First-principles data

crystal	symmetry	system	method	remark	result	observed
TaWSe4	P-6m2	-	LAK	-	density of states within about 0.2 eV of the Fermi level 0.396 states/eV per atom	-
In₄NPAs₂	Cm, no. 8	-	DFT (PBEsol)	doubtful: it includes the strain energy of another functional's geometry	energy of formation -0.1 eV/atom	-
AlBN₂	P-4m2, no. 115	(100)-plane biaxial strain: +2%	DFT (PBE)	-	lattice constant c 4.224 Å; density 3.226 g/cm³; mean distance to the nearest neighbour 1.715 Å; shortest distance from N to its first shell of neighbours 1.655 Å; longest distance from N to its first shell of neighbours 1.881 Å; strain normal to the (100) plane -0.667 %	-
SiGe	R-3m	+1% uniaxial strain along [11-20]	GFN1-xTB (tight binding)	doubtful: the gap is so narrow that the bands may be crossed or inverted	calculated smallest direct gap 0.062 eV	-
TiGeO4	F-43m	on the lattice of SiGeO4	MS2	-	mean electron mass 0.76 m_e	-
MgZnSe₂	Cmmm, no. 65	-	DFT (PBEsol)	-	mean electron mass 0.15 m_e	-
monoclinic zirconium dioxide	-	(001)-plane biaxial strain: +3%	rigid-ion Morse (force field)	-	volume 12 Å³/atom	unstrained ZrO2 (P21/c): volume = 11.88 Å³/atom (diffraction)
lithium nickel oxide (LiNiO₂)	C2/m, no. 12	+4.5% biaxial strain in (100), no Poisson relaxation	MACE-MPA-0 (machine-learned potential)	-	energy relative to the unstrained cell 27.45 meV/atom; mean in-plane stress, positive in tension 10.27 GPa	-
1T-HfS2	P-3m1	+0.8% biaxial strain in the (0001) plane	PBE+D3(BJ)	-	strain normal to the (0001) plane -0.314 %	-
ZrTi2W3N6	P3m1	-	PET-OMAD-S (machine-learned potential)	-	lowest optical phonon at the zone centre (negative if imaginary) 74.54 cm⁻¹	-
GeSiN₂O	Cm, no. 8	uniaxial [100] strain of -0.5%	DFT-LDA	-	calculated band gap 3.4 eV	-
Al₂NP	R3m, no. 160	-	DFT (PBEsol)	-	lowest optical phonon at the zone centre (negative if imaginary) 148.3 cm⁻¹	-